[DFT-PBEsol] rhombohedral In2PbI6 (indium lead iodide) (space group R3): min. optical phonon freq. at Γ (imag. as negative) = 31.49 1/cm
[AM05] Cr3Si (space group Pm-3n): V/N = 11.1 Å3/atom [measured: volume 11.81 Å³/atom (diffraction)]
[DFT-PBEsol] tetragonal BaSr3Zn2 intermetallic (space group P4mm): V/N = 36.5 Å3/atom
[DFT-PBEsol] ZrTi2O6 (space group Cm), at 10 GPa (remark: without LO-TO splitting): highest Γ-point phonon frequency = 831 1/cm
[DFT-PBEsol] tetragonal BaAuIn2Ge (barium gold indium germanide) (space group I4mm): enthalpy of formation = -0.55 eV/atom
[AM05] monoclinic Br1 Cl1 H2 Na4 O2 (space group Pm): direction-averaged optical dielectric constant = 2.576, mean long-wavelength refractive index = 1.605
[MACE-MPA-0 (machine-learned potential)] monoclinic Ag1 Bi1 In2 Ni1 Sb1 (space group C2), at 2 GPa: min. optical phonon freq. at Γ (imag. as negative) = 18.76 1/cm
[DFT-PBEsol] Rb2AsPSe6 (space group Imm2) (remark: doubtful: the cell and its end members may not have kept one structure): ΔH_mix relative to RbPSe3 (Immm) and RbAsSe3 (Immm) = 1.227 meV atom⁻¹